formula & symmetry & case & functional & result & measured \\
\hline
GaP & - & (110)-oriented surface, 13.5 Å film & HSE06@PBE & ionization energy 5.74 eV & ionisation energy 6.01 eV ((110) face) \\
orthorhombic Li$_{2}$AgCl$_{3}$ & Immm & (010)-oriented surface, 10.5 Å film & PBE & E$_{vac}$ − E$_{CBM}$ 2.63 eV & - \\